1. InKO$_{2}$ (P6$_{3}$/mmc), +1% equibiaxial strain in (11$\bar{2}$0): DFT (LDA) energy relative to the unstrained cell 1.744 meV/atom, mean in-plane stress, positive in tension 1.979 GPa
2. Hf$_{3}$S$_{8}$Sr$_{2}$ (C2/m), at 4 GPa: DFT-r2SCAN calculated smallest direct gap 2.035 eV
3. Br$_{4}$F$_{4}$Pb$_{3}$Sn (Cm), +0.8% [010] uniaxial strain: GW (G0W0 from r2SCAN) calculated band gap 3.7 eV
4. Cu$_{2}$GeO$_{2}$ (C2/c): DFT-PBEsol formation energy -0.7 eV per atom
5. As$_{3}$Ga$_{7}$P$_{4}$ (R3m): DFT-PBEsol hole mass (harmonic mean over directions) 0.152 m_e, shear modulus (Hill average) 48.61 GPa, Young's modulus (Hill average) 120.7 GPa, elastic constant C11 150.8 GPa, elastic constant C12 45.70 GPa
6. BNiRh$_{2}$Y (P4/mmm): DFT-r2SCAN (remark: without LO-TO splitting) highest zone-center phonon frequency 522 cm⁻¹
7. AgCu (R$\bar{3}$m): WC (remark: doubtful: it includes the strain energy of another functional's geometry) formation energy 0.1 eV per atom
8. Ba2CaWO6 (C2/m), +1% uniaxial strain along [001]: DFT-HSE06 calculated band gap 4.3 eV [experimental value: unstrained Ba2CaWO6 (I4/m): band gap 3.6 eV (powder, diffuse reflectance)]
9. BaSr2NiO4 (C2/c): DFT-PBEsol shear modulus (Hill average) 43.31 GPa, Young's modulus (Hill average) 111.4 GPa, highest zone-centre vibration of the computed cell 624.8 cm⁻¹, largest spin moment on one atom 1.233 μB, energy of mixing from Ba3NiO4 and Sr3NiO4 in the R-3c structure 16.68 meV/atom, Poisson's ratio (Hill average) 0.286
10. CaMgSi (F$\bar{4}$3m): PBEsol+D3 lowest optical phonon at the zone centre (negative if imaginary) 233.2 cm⁻¹
11. C$_{2}$LaLu (R$\bar{3}$m), constrained to the LuLaO$_{2}$ lattice: MS0 density of states within about 0.2 eV of the Fermi level 1.210 states/eV per atom
12. AlScZr2 (Pmm2): SevenNet-l3i5 (machine-learned potential) (remark: doubtful: it relaxed to a cell whose proportions differ from the given one's by over 8%) formation energy -0.2 eV per atom